DFT results

DFT (PBEsol) gives tetragonal Al₂CrMnPt₄ [P4/mmm] (remark: not the ground state) a computed bandgap of 0.00 eV.
HISS predicts that tetragonal Pt₅RhRu₄ [P4/mmm] has a computed bandgap of 0.00 eV.
r2SCAN+SOC gives orthorhombic GePt₂Sn [Fdd2] a computed bandgap of 0.00 eV.
hybrid DFT (HSE06) gives rhombohedral Al₂BN₄Sc [R3m] a computed bandgap of 3.97 eV.
hybrid DFT (HSE06) gives trigonal C₂P₂Ti₃V [P-3m1] (under uniaxial strain of +1.2% in the [0001] direction) a computed bandgap of 0.00 eV.
rVV10 gives C14H8Hg2I4S6 [P-1] (+2.25% biaxial strain in the (001) plane) a computed bandgap of 1.61 eV.
hybrid DFT (HSE06) gives monoclinic CaCoS₆Sr₂ [P2₁/c] (remark: doubtful: the run may have ended in a false, metastable or unconverged electronic or spin state) a computed bandgap of 0.00 eV.
B1WC predicts that monoclinic AlGaN₄Y₂ [C2/m] has a computed bandgap of 2.13 eV.
WC gives tetragonal Pb₂TiZn [P4/mmm] a computed bandgap of 0.00 eV.
GW (G0W0@r2SCAN) predicts that triclinic KLi₄Rb₃Te₄ [P-1] has a computed bandgap of 3.82 eV.
DFT (r2SCAN) predicts that orthorhombic Ag₂GeS₃ [Imm2] has a computed bandgap of 0.00 eV. In the lab, Ag2GeS3 (Cmc21) shows a band gap of 1.98 eV (optical absorption edge).
MVS gives rhombohedral CuInO₆Sn₂ [R3] (under uniaxial strain of -1.5% in the [0001] direction) a computed bandgap of 0.00 eV.
GW (G0W0@PBE) gives Sb [Im-3m] (at 4 GPa) a computed bandgap of 0.00 eV. In the lab, Sb (amorphous) at ambient pressure shows a band gap of 0.1 eV.
DFT (LDA) gives tetragonal BNiRh₂Sc [P4/mmm] a computed bandgap of 0.00 eV.
SCAN predicts that tetragonal InMn₂NRu [P4/mmm] has a computed bandgap of 0.00 eV.
DFT (LDA) predicts that tetragonal S₅SnSr₄ [I4/m] has a computed bandgap of 1.76 eV.
DFT (PBEsol) gives orthorhombic Al₂Pt [Cmc2₁] a computed bandgap of 0.00 eV. In experiments on Al2Pt (Fm-3m), the band gap is 0 eV (a metal, no gap).
DFT (r2SCAN) gives monoclinic C₂Hf₃Zr [Pm] (ε = +2% along [010], all other strain components zero) a computed bandgap of 0.00 eV.
HISS+SOC predicts that orthorhombic NbTe₃ [Cmcm] has a computed bandgap of 0.00 eV.
hybrid DFT (HSE06) predicts that trigonal Mo₂O₈Zr [P-3m1] (under 6 GPa pressure) has a computed bandgap of 4.29 eV.
PBEsol+DMFT gives NiO [R3m] a computed bandgap of 2.38 eV. Experiment gives NiO (rocksalt, Fm-3m) a band gap of 3.8 eV (reflectance).
OFR2 predicts that rhombohedral Bi₂Ge₂S₂Te₃ [R3m] ((0001)-plane biaxial strain: +1.6%, cell clamped out of plane) has a computed bandgap of 0.60 eV.
DFT (PBEsol) gives trigonal Be₄Se₅TeZn₂ [P3m1] ((0001) in-plane biaxial strain of -0.5%) a computed bandgap of 1.87 eV.
hybrid DFT (HSE06) gives monoclinic Al₆GaInSb₈ [Cm] a computed bandgap of 1.24 eV.